DFT results

Calculations on zincblende zinc monoxide with SevenNet-0+D3(BJ) (machine-learned potential) yield a G_VRH of 34.21 GPa, a VRH Young's modulus of 94.66 GPa, a C11 of 155.4 GPa, a C12 of 125.6 GPa and a C44 of 59.12 GPa. In experiments on ZnO (P63mc), the Young's modulus is 123 GPa. In experiments on ZnO (zincite, P63mc), the shear modulus is 46.3 GPa (298 K, isotropic average, constant electric field).

With SevenNet-0+D3(BJ) (machine-learned potential), we obtain for HfPtS₄ (space group P2/m, No. 10) a heat of formation of -1.0 eV/atom.

Calculations on A15 GaMo₃ (at p = 1.5 GPa) with DFT (PBE) yield a unit-cell parameter a of 4.954 Å, a ρ of 9.770 g/cm3, an average nearest-neighbor distance of 2.550 Å, a minimum first-shell coordination distance d_min of Ga of 2.769 Å, a distance from Ga to its farthest first-shell neighbor of 2.769 Å and a volumetric strain of -0.650 %. As measured, GaMo3 (β-W type, Pm-3n) at ambient pressure has a = 4.943 Å.

Calculations on Cd₃PSb (space group Cmme, No. 67) with DFT (PBE) yield a near-Fermi-level density of states (DOS, window half-width ≈ 0.2 eV) of 0.288 states/eV per atom.

Calculations on C₅HfSi₅Sn (space group P3m1, No. 156) with SevenNet-l3i5 (machine-learned potential) yield a heat of formation of 0.1 eV/atom.

Calculations on CoPd₃Pt₄Si₈ (space group Pm, No. 6) (under uniaxial strain of +2.4% in the [100] direction) with PET-OMat-S (machine-learned potential) yield an average volume per atom of 15 Å³ per atom.

With rev-vdW-DF2, we obtain for SiSn₃ (space group P3m1, No. 156) a near-Fermi-level density of states (DOS, window half-width ≈ 0.2 eV) of 0.098 states/eV per atom.

Calculations on AuAg3In4 (space group P3m1) with DFT (PBEsol) yield a near-Fermi-level density of states (DOS, window half-width ≈ 0.2 eV) of 0.317 states/eV per atom.

Calculations on Ga5AlAs6 (space group C222) with DFT (PBEsol) (remark: doubtful: it includes the strain energy of another functional's geometry) yield a heat of formation of -0.3 eV/atom.

With DFT (PBE), we obtain for Hg₂MgN₂ (space group P-3m1, No. 164) a heat of formation of 0.6 eV/atom.

Calculations on Ti (space group P6/mmm) with LDA (VWN) (remark: doubtful: the average over energy may be far from the value at the Fermi level itself, and can even change the other way) yield a near-Fermi-level density of states (DOS, window half-width ≈ 0.2 eV) of 1.002 states/eV per atom.

Calculations on elemental sulfur (S) (space group Pbam, No. 55) with DFT-LDA yield a near-Fermi-level density of states (DOS, window half-width ≈ 0.2 eV) of 0.457 states/eV per atom and a Fermi velocity averaged over the Fermi surface of 8.145 10⁵ m/s.

With DFT (PBE), we obtain for PrNiIn4 (space group Cmcm) an average volume per atom of 23 Å³ per atom.

Calculations on Ca2NbSnO6 (space group P4/mmm) with DFT-LDA yield a near-Fermi-level density of states (DOS, window half-width ≈ 0.2 eV) of 0.324 states/eV per atom.

Calculations on a nanosheet of tungsten(IV) sulfide (WS₂) with GFN1-xTB (tight binding) yield an average electron effective mass of 0.39 m_e.

With DFT (PBEsol), we obtain for Ga₂SeTe₃Tl₂ (space group Fmm2, No. 42) a heat of formation of -0.4 eV/atom.

Calculations on NbSe₈Ti₂W (space group P3m1, No. 156) (at p = 6 GPa) with PBE+D3(BJ) yield an average volume per atom of 19 Å³ per atom.

Calculations on CeOTe (space group P3m1, No. 156) with hybrid DFT (HSE06) yield a total magnetic moment per atom of 0.0 μB per atom.

With GFN1-xTB (tight binding), we obtain for C₆GeSi₃ (space group R3m, No. 160) (at p = 1.5 GPa) an average volume per atom of 11 Å³ per atom.

Calculations on B2 argentous fluoride with DFT-LDA yield an average volume per atom of 12 Å³ per atom. Measurements on AgF (Fm-3m) find a volume of 14.89 Å³/atom (diffraction).

Calculations on HgTe₂Zn (space group P3m1, No. 156) ((0001) biaxial strain, ε = +1.5%) with DFT (PBE) yield a unit-cell parameter a of 4.593 Å, a cell parameter along the c axis of 7.407 Å, a ρ of 6.396 g/cm3, an average nearest-neighbor distance of 2.749 Å, a minimum first-shell coordination distance d_min of Te of 2.686 Å and a distance from Te to its farthest first-shell neighbor of 2.864 Å.

Calculations on Mn2NF2Cl (space group Pmmm) with SevenNet-0 (machine-learned potential) (remark: not the ground state) yield a frequency of the lowest Γ-point optical mode (negative values denote imaginary frequencies) of -39.21 1/cm.

Calculations on C₃Hf₂Ta (space group P-3m1, No. 164) (constrained to the TaNb₂C₃ lattice) with DFT (PBEsol) yield a calculated band gap Eg of 0.0 eV.

With SevenNet-0 (machine-learned potential), we obtain for GeO₈SiSn₂ (space group Cmm2, No. 35) (under uniaxial strain of -4.5% in the [001] direction) an average volume per atom of 11 Å³ per atom.